According to DFT (LDA), MoTaSe4 (P-6m2) (-2.25% biaxial strain in the (0001) plane) has a density of states within about 0.2 eV of the Fermi level of 0.461 states/eV per atom.
At the DFT (r2SCAN) level, Nb (Im-3m) shows a volume of 18 Å³/atom. In the lab, it shows a volume of 18.07 Å³/atom (diffraction).
At the HSE06@PBE level, a sheet of BiGe2SbS5 (on the lattice of InGe2SbS5) shows a computed band gap of 1.1 eV.
At the AM05 level, α-magnesium antimonide shows a formation energy of -0.3 eV/atom. As measured, it has a formation enthalpy of -68.1 kcal/mol, or -0.591 eV/atom.
According to DFT-PBE, a sheet of GaTe has an ionization energy of 5.3 eV.
According to GW (G0W0@PBE), ordered Mg0.5Zn0.5O (P3m1) (+2% biaxial strain in the (0001) plane, other dimensions held) has a computed smallest direct gap of 3.239 eV. As measured, Mg0.5Zn0.5O (alloy, P63mc) has a band gap of 4.5 eV (film).
According to PBEsol+D3(BJ), CsCNS (Pnma) (+2.4% shear strain between [010] and [001]) has a mean electron effective mass of 0.88 m_e.
According to PET-OMat-S (machine-learned potential), cubic ruthenium diselenide has a volume of 18 Å³/atom. In experiments on RuSe2 (Pa-3), the volume is 17.41 Å³/atom (diffraction).
According to PW91, TaNbC2 (P-6m2) (-2.4% biaxial strain in the (0001) plane) has a volume of 11 Å³/atom.
According to non-SCC DFTB (tight binding), beta-tridymite silicon dioxide (+1.6% uniaxial strain along [0001]) has a volume of 16 Å³/atom. When unstrained SiO2 (P63/mmc) is measured, the volume is 15.23 Å³/atom (diffraction).
According to DFT-PBEsol, Al2O3 (Cmc21) has a lattice constant a of 9.719 Å, a lattice constant b of 5.530 Å, a lattice constant c of 4.942 Å, a density of 2.549 g/cm³, a mean distance to the nearest neighbour of 1.730 Å and a shortest distance from Al to another atom of 1.688 Å. Experimentally, Al2O3 (corundum, R-3c) has a density of 3.9 g/cm³ (sapphire).
According to PET-OMat-S+D3(BJ) (machine-learned potential), Bi3Te2Se (P-3m1) has a bulk modulus of 42 GPa.
According to PET-OMat-S (machine-learned potential), AlTaO4 (I41md) has a volume of 11 Å³/atom. In experiments on AlTaO4 (C2/m), the volume is 11.73 Å³/atom (diffraction).
At the DFT-PBE level, Na2MnFeF6 (C2/m) (remark: not the ground state) shows an elastic Debye temperature of 331.9 K.
According to r²SCAN+rVV10, SnTaS4 (P-6m2) has a lowest optical phonon at the zone centre (negative if imaginary) of -62.29 cm⁻¹.
According to PBE+D3(BJ), ordered W0.75Mo0.25S1.75Se0.25 (P3m1) (-1% biaxial strain in the (0001) plane) has a volume of 17 Å³/atom.